Simulation summary

ordered Hf₀.₅Ti₀.₅N (R3̄m)
functional: HSE06
calculated E_g: 0.00 eV

ordered Mg₀.₂Cd₀.₈Te (I4̄m2)
functional: HSE06
calculated E_g: 1.79 eV

Sr₁₆Rh₈Ta₇PO₄₈ (I4/m)
functional: r2SCANh
calculated E_g: 2.06 eV

rock-salt zinc(II) oxide (Fm3̄m)
functional: HSE06
calculated E_g: 2.80 eV
observed: ZnO (wurtzite, P63mc): band gap = 3.37 eV

CuSiSbTe (R3m)
functional: r2SCAN+rVV10
calculated E_g: 0.00 eV

MgHg2Te3 (Cc)
functional: HSE06
calculated E_g: 1.05 eV

gallium aluminum telluride (Ga₂AlTe₃) (C2/m)
functional: G0W0 with spin-orbit coupling
calculated E_g: 2.21 eV

copper platinum sulfide (CuPtS₂) (Pmna)
functional: r2SCAN
calculated E_g: 0.00 eV

CaNb2O6 (Fm-3m)
functional: HSE06
calculated E_g: 2.88 eV

K₁₆Si₇CSe₈S₁₆ (Cm)
functional: HSE06
calculated E_g: 3.01 eV

calcium tin telluride (CaSn₄Te₅) (R3̄m)
functional: HSE06
calculated E_g: 0.58 eV

silver vanadium oxide (AgV₃O₈) (P2₁/m)
functional: HSE06
calculated E_g: 2.54 eV

Ag₄Ta₇(AsF₆)F₄₂ (P1)
functional: r2SCAN+D4
calculated E_g: 1.20 eV

bismuth copper oxysulfide (P4/nmm)
functional: an optimally tuned hybrid with spin-orbit coupling
calculated E_g: 1.08 eV
observed: band gap = 1.07 eV (approximate)

ordered CdSe₀.₇₅S₀.₂₅ (P4̄3m)
functional: G0W0 with spin-orbit coupling
calculated E_g: 1.73 eV

tin sesquioxide (P2₁/c)
functional: HSE06
calculated E_g: 2.63 eV

lithium copper indium telluride (LiCuIn₂Te₄) (I4̄)
functional: r2SCAN+rVV10
calculated E_g: 1.05 eV

Co2PdNb4S12 (C2/m)
functional: r2SCAN
calculated E_g: 0.00 eV

ordered Mg₀.₅Cd₀.₅Se (P4̄m2)
functional: HSE06
calculated E_g: 2.45 eV

tantalum silver germanide (Ta₁₈AgGe₁₁) (C2)
functional: r2SCAN
calculated E_g: 0.00 eV

Ag8Zn4Sc3MoF28 (Pm)
functional: HSE06
calculated E_g: 2.34 eV

Ag₂CdSiS₄ (I4̄2m)
functional: r2SCANh
calculated E_g: 2.06 eV
observed: Ag2CdSiS4 (Pmn21): band gap = 2.56 eV (powder, diffuse reflectance)

SrSiN₂ (P2₁/c)
functional: HSE06
calculated E_g: 4.22 eV
observed: optical gap = 4.2 eV (roughly, at an unstated temperature)

Y5SnTe4 (I4/m)
functional: r2SCAN
calculated E_g: 0.00 eV

Sb₃AsTe₆ (R3m)
functional: r2SCAN+rVV10
calculated E_g: 0.22 eV

rhombohedral PbZrO3 (R3m)
functional: HSE06
calculated E_g: 4.18 eV

Na₂MgBr₂Cl₂ (Cmmm)
functional: HSE06
calculated E_g: 5.93 eV

yttrium copper telluride (YCuTe₂) (C2/m)
functional: HSE06
calculated E_g: 1.05 eV
observed: YCuTe2 (low-temperature trigonal, P-3m1): band gap = 0.6 eV (ceramic)

SrZnAs₂O₇ (P2₁/c)
functional: evGW0
calculated E_g: 6.72 eV

ZnSnSbAs (Cc)
functional: HSE06
calculated E_g: 0.52 eV

LiAgV₂O₄F₄ (P2/c)
functional: r2SCAN+rVV10
calculated E_g: 1.92 eV

RhPS (P2₁3)
functional: HSE06
calculated E_g: 2.23 eV